First-principles data

| Formula | Space group | Case | Functional | Remark | Result | lab value |
|---|---|---|---|---|---|---|
| monoclinic Cd₆S₇Zn | Cm | - | GGA-PBEsol | - | shortest center-to-vertex distance in the Cd coordination polyhedron 2.514 Å; longest Cd bond length in the first coordination shell 2.533 Å | - |
| tetragonal Cr₂MoO₁₂Pb₄W | I4/mmm | - | GGA-PBE | not the ground state; doubtful | net magnetization 0.23 μ_B/atom | - |
| orthorhombic InBi (indium monobismuthide) | Pmmn | (001) in-plane biaxial strain of -3% | WC | doubtful: it includes the strain energy of another functional's geometry | strain energy per atom 8.330 meV per atom | - |
| delafossite AgTaN2 | R-3m | - | GGA-PBE | - | calculated min. direct gap 1.219 eV | - |
| tetragonal AlN₄ScY₂ | P-42m | - | revTPSS | - | V/N 15.2 A^3/atom | - |
| tetragonal O₆Pb₂SnTi | P4mm | - | vdW-DF-cx | doubtful | conduction-band effective mass 0.77 m_0 | - |
| GeSe (germanium(II) selenide) | - | two-dimensional (2D) nanosheet, uniaxially strained by +4.8% along a shortest lattice vector | optB86b-vdW | doubtful: the k-points may have missed a band edge, or a crossing of bands | EA 3.81 eV | - |
| ZrS₂ (zirconium disulphide) | - | two-dimensional (2D) nanosheet, +2.4% in-plane uniaxial strain perpendicular to the shortest lattice vector | DFT-LDA | without LO-TO splitting | top zone-centre optical mode 343 1/cm | - |
| CuCo3 | Cmmm | on the lattice of IrCo3 | GGA-PBE | - | calculated VBM–CBM gap 0.00 eV | - |
| cubic perovskite strontium titanium oxide | - | -4.5% biaxial strain parallel to (111), zero out-of-plane strain | GW (G0W0@PBEsol) | - | calculated min. direct gap 3.715 eV | unstrained SrTiO3 (cubic perovskite, Pm-3m): smallest direct gap = 3.75 eV (Γ-Γ) |
| Ge6S5Se | P-3m1 | - | GGA-PBEsol | - | ρ_calc 4.812 g/cm3; average distance from each atom to its closest neighbor 2.681 Å; unit-cell parameter a 3.801 Å; lattice constant c 18.62 Å; average of the 6 shortest interatomic distances from the Ge site 2.688 Å | - |
| CuIn | P-3m1 | on the lattice of AuIn | GGA-PBE | - | mean density of states in a window of roughly ±0.2 eV centred on E_F 0.427 states/eV per atom | - |
| ferrite (elemental iron) | - | - | SevenNet-0 (machine-learned potential) | - | Voigt–Reuss–Hill shear modulus 55.55 GPa; VRH-averaged elastic modulus E 139.6 GPa; second-order elastic constant C11 120.8 GPa; second-order elastic constant C12 83.14 GPa; second-order elastic constant C44 110.1 GPa | shear modulus = 82 GPa (α, 293 K), Young's modulus = 200 GPa (bcc, 298 K), C11 = 237 GPa (α, single crystal), C12 = 138.1 GPa (bcc), C44 = 116 GPa (α (ferrite), single crystal) |
| trigonal Ag₂AlNi | P3m1 | at 2.5 GPa | GGA-PBEsol | - | V/N 14.4 A^3/atom | - |
| trigonal Ge₇Si | P3m1 | - | LAK | - | ΔH_f 0.03 eV atom⁻¹ | - |
| CO₂Sn₂ | - | two-dimensional (2D) nanosheet, in-plane ε_xx = ε_yy = +3% | GGA-PBEsol | - | average distance from each atom to its closest neighbor 2.044 Å; thickness d from the bottommost to the topmost atom 4.331 Å; shortest center-to-vertex distance in the Sn coordination polyhedron 2.016 Å; longest Sn bond length in the first coordination shell 2.154 Å | - |
| BiSb | Fm-3m | - | HSE03 | - | calculated VBM–CBM gap 0.00 eV | - |
| NaAgCuF4 | Pc | - | PBE+D3 | doubtful: it includes the strain energy of another functional's geometry | ΔH_f -1.73 eV atom⁻¹ | - |
| trigonal CGeHfSn | P3m1 | - | GGA-PBEsol | - | mean density of states in a window of roughly ±0.2 eV centred on E_F 0.492 states/eV per atom; mean Fermi speed 3.651 10⁵ m/s | - |
| SrAl2ZrO6 | P4/mmm | at 2 GPa | r²SCAN | - | direction-averaged hole mass m_h (harmonic mean) 0.806 m_0 | - |
| beta′-RuTa | - | (110) in-plane biaxial strain of -1% | GGA-PBE | - | V/N 15.9 A^3/atom | unstrained RuTa (P4/mmm): volume = 15.37 Å³/atom (diffraction) |
| Cs2Ag2Br5I | Fmm2 | - | PET-OMat-S (machine-learned potential) | - | bulk elastic modulus 11 GPa | - |
| hexagonal WC | P-6m2 | - | GGA-PBEsol | - | second-order elastic constant C33 984.9 GPa; second-order elastic constant C44 321.2 GPa; Voigt-Reuss-Hill Poisson ratio ν_VRH 0.208; longitudinal sound velocity v_l (polycrystalline) 7.134 km/s; transverse acoustic velocity v_T in polycrystalline form 4.331 km/s; θ_D^el 655.1 K | C33 = 972 GPa (single crystal), C44 = 328 GPa (single crystal, ultrasonic pulse-echo), Poisson's ratio = 0.22 (hexagonal), longitudinal speed of sound = 6655 m/s, transverse speed of sound = 4.4 km/s (ceramic, 98.5% dense, sound velocity measurement), Debye temperature = 621 K (calorimetric, per gram-atom basis, average or preferred value, low-temperature heat capacity) |
| rhombohedral Ca₂O₈P₂Sr | R-3m | - | GGA-PBEsol | - | V/N 11.7 A^3/atom | - |
| orthorhombic Na₂MoO₄ (disodium molybdate) | Cmcm | - | GGA-PBE | without LO-TO splitting | top zone-centre optical mode 891 1/cm | Na2MoO4 (cubic spinel, Fd-3m): highest zone-centre phonon = 888 cm⁻¹ (powder, 300 K, Raman spectroscopy) |
| orthorhombic Cu₂NbS₆Ta | Pmc2₁ | +0.8% [010] uniaxial strain | PET-OMAD-S (machine-learned potential) | - | strain energy per atom 0.179 meV per atom; axial stress under uniaxial loading (tensile positive) 0.376 GPa | - |
| cubic GaLi₂Pt | F-43m | - | vdW-DF-cx | - | mean density of states in a window of roughly ±0.2 eV centred on E_F 0.347 states/eV per atom; mean Fermi speed 8.435 10⁵ m/s | - |
| trigonal La₂LuO₆Y | P3m1 | -0.5% [0001] uniaxial strain | MACE-MPA-0 (machine-learned potential) | - | V/N 14.9 A^3/atom | - |
| Heusler TiFe2Sn | Fm-3m | -1.5% biaxial strain in the (001) plane, other dimensions held | PET-OMAD-S (machine-learned potential) | - | lowest zone-centre optic mode frequency (negative when imaginary) 236.0 1/cm | - |
| orthorhombic O₁₂Sr₄Ti₃Zr | Pmmm | (010) in-plane biaxial strain of -0.5% | r²SCAN | - | direction-averaged hole mass m_h (harmonic mean) 1.320 m_0; strain energy per atom 0.842 meV per atom; ⟨σ_∥⟩ (tension positive) -1.872 GPa | - |
| hexagonal BiMn₃Ni₃P₂ | P-6 | - | SevenNet-l3i5 (machine-learned potential) | - | Voigt–Reuss–Hill shear modulus 21.46 GPa; VRH-averaged elastic modulus E 60.28 GPa; second-order elastic constant C11 124.6 GPa; second-order elastic constant C12 100.8 GPa; second-order elastic constant C13 85.64 GPa; second-order elastic constant C33 151.1 GPa | - |
| rhombohedral Ge₉Sn | R3m | - | GGA-PBEsol | doubtful: the k-mesh, or the interpolation on it, may be too coarse | mean density of states in a window of roughly ±0.2 eV centred on E_F 0.043 states/eV per atom | - |